DFT results

TlScSe2 in P6_3/mmc, hexagonal; HSE06; calculated minimum direct energy gap: 2.12 eV; calculated band gap with SOC: 0.91 eV; mass density: 6.46 g/cm3; energy above the convex hull of competing phases: -30 meV/atom
Rh2O3 in Pbcn; HSE06; calculated minimum direct energy gap: 2.54 eV; calculated band gap with SOC: 2.54 eV [measured: Rh2O3 (I, R-3c): band gap 1.4 eV; Rh2O3 (III, Pbca): band gap 1.2 eV]
Mg3HgTe4 in P-43m, cubic; HSEsol; calculated minimum direct energy gap: 1.97 eV; calculated band gap with SOC: 1.68 eV; mass density: 4.89 g/cm3; energy above the convex hull of competing phases: 8 meV/atom
K4In4Ge19 in P-43n, cubic; HSE06; calculated minimum direct energy gap: 0.61 eV
Ba2In4AsP3 in P3m1, trigonal; HSE06; calculated minimum direct energy gap: 0.62 eV
Lu3InO6 in Ia-3, cubic; HSE06; calculated minimum direct energy gap: 4.02 eV
Lu3MgAs3Te in I-43m, cubic; HSE06; calculated minimum direct energy gap: 0.13 eV
RbCoMnO4 in P2_1/m, monoclinic; r2SCAN+U; calculated minimum direct energy gap: 2.50 eV
Sn7Ir3O20 in Cmmm; HSE06; calculated minimum direct energy gap: 1.65 eV
(SF3)(BF4) in P6_3mc, hexagonal; HSE06+D3; calculated minimum direct energy gap: 7.97 eV; mass density: 1.97 g/cm3; energy above the convex hull of competing phases: 9 meV/atom
LiVO3 in Pbcn, orthorhombic; r2SCAN; calculated minimum direct energy gap: 3.49 eV [measured: LiVO3 (C2/c): band gap 3.1 eV (powder, 295 K, diffuse reflectance)]
zinc-blende GeSi; HSEsol; calculated minimum direct energy gap: 2.66 eV; calculated band gap with SOC: 0.94 eV; mass density: 3.99 g/cm3; energy above the convex hull of competing phases: 13 meV/atom [measured: Si0.5Ge0.5 (alloy, amorphous): optical gap 1.43 eV (film, hydrogenated a-Si,Ge:H, about 50 at.% Ge, magnetron sputtered, Tauc plot)]
VReS4 in Pbcm, orthorhombic; HSE06; calculated minimum direct energy gap: 1.55 eV; calculated band gap with SOC: 1.18 eV
Ga2OF4 in P-1, triclinic; HSE06; calculated minimum direct energy gap: 5.38 eV
Co3RhSn3Ge3Te6 in R-3, rhombohedral; HSE06; calculated minimum direct energy gap: 0.96 eV
Au3Ge2Si3P6 in I-43m, cubic; HSE06; calculated minimum direct energy gap: 0.77 eV
Na3Ca4(PO4)3(TeO3) in P6_3, hexagonal; HSE06; calculated minimum direct energy gap: 6.25 eV; calculated band gap with SOC: 6.23 eV
Sr10O(AsO4)6 in P-6, hexagonal; HSE06; calculated minimum direct energy gap: 3.48 eV
AgUS3 in Pnma; HSE06; calculated minimum direct energy gap: 1.67 eV; calculated band gap with SOC: 1.35 eV
Cs3Cu2NbTe4I2 in I-42m, tetragonal; HSE06; calculated minimum direct energy gap: 2.40 eV; calculated band gap with SOC: 2.23 eV
Cd3Zn17O20 in Pm; HSE06; calculated minimum direct energy gap: 2.18 eV; mass density: 5.87 g/cm3; energy above the convex hull of competing phases: 10 meV/atom
HgGeS in Cmc21; HSE06; calculated minimum direct energy gap: 0.84 eV
FeGaRh2O6 in R3, rhombohedral; r2SCAN+U; calculated minimum direct energy gap: 1.59 eV; calculated band gap with SOC: 1.50 eV
MgCo2O4 in Pnma, orthorhombic; HSE06; calculated minimum direct energy gap: 3.85 eV